Simulation summary

With MACE-MPA-0 (machine-learned potential), we obtain for W2Mo2CrN5 (P3m1) (at 15 GPa) a V/N of 9 Å^3/atom.
With HSE06+D3, we obtain for C20Cl14N4 (P-1) (at 3 GPa) a V/N of 15 Å^3/atom.
Calculations on InSbSe2 (R3m) with DFT-LDA yield a V/N of 27 Å^3/atom.
Calculations on Bi2Si3O9 (P6_3/m) (biaxially strained by -0.75% in the (10-10) plane) with SevenNet-l3i5 (machine-learned potential) yield a V/N of 14 Å^3/atom.
Calculations on CGa4F6O (R3m) (at 1 GPa) with rVV10 yield a V/N of 17 Å^3/atom.
With MACE-MPA-0 (machine-learned potential), we obtain for Y4PSe2O (P2/m) a V/N of 21 Å^3/atom.
Calculations on Rh7In (Fm-3m) with WC yield a V/N of 14 Å^3/atom.
Calculations on indium bismuthide (P4/nmm) (biaxially strained by -3.6% in the (100) plane) with GGA-PBEsol yield a V/N of 28 Å^3/atom. In the lab, unstrained InBi (P4/nmm) shows a volume of 29.88 Å³/atom (diffraction).
With vdW-DF2, we obtain for Ni2BiCuIn8 (P422) a V/N of 27 Å^3/atom.
Calculations on Ge3Si (C2/m) (uniaxial [100] strain of +1.5%) with Tersoff (force field) yield a V/N of 22 Å^3/atom.
Calculations on titanium monosulfide (P-6m2) (at 8 GPa) with r²SCAN yield a V/N of 14 Å^3/atom. Experimentally, TiS (R-3m) at ambient pressure has a volume of 14.86 Å³/atom (diffraction).
Calculations on MgY2SnO6 (P-6m2) with HSE yield a V/N of 13 Å^3/atom.
With vdW-DF-C09, we obtain for Ca7Bi3O2 (I4/mmm) a V/N of 24 Å^3/atom.
Calculations on LaScAg2Cd2Sb4 (P3m1) with GGA-PBEsol yield a V/N of 26 Å^3/atom.
With DFT-LDA, we obtain for calcium hydride (Fm-3m) (biaxially strained by -1% in the (001) plane) a V/N of 12 Å^3/atom. Measurements on unstrained CaH2 (Pnma) find a volume of 12.25 Å³/atom (150 K, diffraction).
Calculations on AuSnSb (F-43m) with PET-MAD-S 1.6 (machine-learned potential) yield a V/N of 26 Å^3/atom.